Simulation summary

Sr (Im-3m, no. 229) by WC -> bulk modulus 15 GPa; vs expt.: Sr (Fm-3m): bulk modulus 12 GPa
Gd4Zn5Ge6 (Cmc21) by PBE+U -> cell length a 4.281 Å, lattice parameter b 18.76 Å, lattice parameter c 15.49 Å; vs expt.: a = 4.249, b = 18.663, c = 15.423 Å (on the paper's own axes)
PtTe2, sheet, +0.75% uniaxial strain along a shortest lattice vector by PBE0@PBE -> VBM depth below vacuum 5.36 eV
tetragonal GeO2, +4.5% [100]/[001] shear strain by GGA-PBEsol -> static relative permittivity 14.1; vs expt.: unstrained GeO2 (P42/mnm): static permittivity 14.5 (single crystal, in the basal plane, infrared reflectance)
Fe2PtPd (Pmmm, no. 47) by PET-OMat-S (machine-learned potential) -> lowest zone-center optical phonon frequency (negative if imaginary) 88.70 cm⁻¹
LaTlSSe (R3m) by MACE-MPA-0 (machine-learned potential) -> C44 16.02 GPa, polycrystalline Poisson's ratio ν (Hill average) 0.283, speed of sound (longitudinal, polycrystalline) 3.177 km s⁻¹, speed of sound (shear waves, polycrystal) 1.748 km s⁻¹, θD from the mean sound velocity 183.8 K
ordered Si0.5Ge0.25Sn0.25 (P3m1, no. 156), (11-20) in-plane biaxial strain of +2.4%, no out-of-plane cell relaxation by GGA-PBEsol -> N(E) within ~0.2 eV of EF 0.213 states/eV per atom, E(ε) − E(0) 12.28 meV atom⁻¹, average in-plane stress (σxx + σyy)/2 (tensile > 0) 3.387 GPa
Li2HgSiTe4 (I-42m) by GGA-PBEsol (remark: without LO-TO splitting) -> highest phonon wavenumber at q = 0 (without LO–TO splitting) 374 cm⁻¹
PtCu5Al2 (R-3m, no. 166) by LDA (remark: doubtful: it includes the strain energy of another functional's geometry) -> formation energy -0.26 eV atom⁻¹
Mg3Y2Bi4 (P-43m, no. 215) by r²SCAN -> effective mass of electrons 0.42 m_0
HfZrTiN3 (I4mm, no. 107) by GGA-PBEsol -> formation energy -1.93 eV atom⁻¹
zinc-blende CdTe (F-43m), +2.4% uniaxial strain along [001] by Stillinger-Weber (force field) -> lowest zone-center optical phonon frequency (negative if imaginary) 167.0 cm⁻¹
TiTa4Ru5 (P4/mmm, no. 123) by PET-OMAD-S (machine-learned potential) (remark: without LO-TO splitting) -> highest phonon wavenumber at q = 0 (without LO–TO splitting) 285 cm⁻¹
HfZrTi2N4 (Cm, no. 8) by GGA-PBEsol -> N(E) within ~0.2 eV of EF 0.393 states/eV per atom
TaTi3Si3Ge (Pmm2, no. 25) by LAK -> N(E) within ~0.2 eV of EF 0.531 states/eV per atom
YAuOS (P3m1) by GGA-PBEsol (remark: without LO-TO splitting) -> highest phonon wavenumber at q = 0 (without LO–TO splitting) 487 cm⁻¹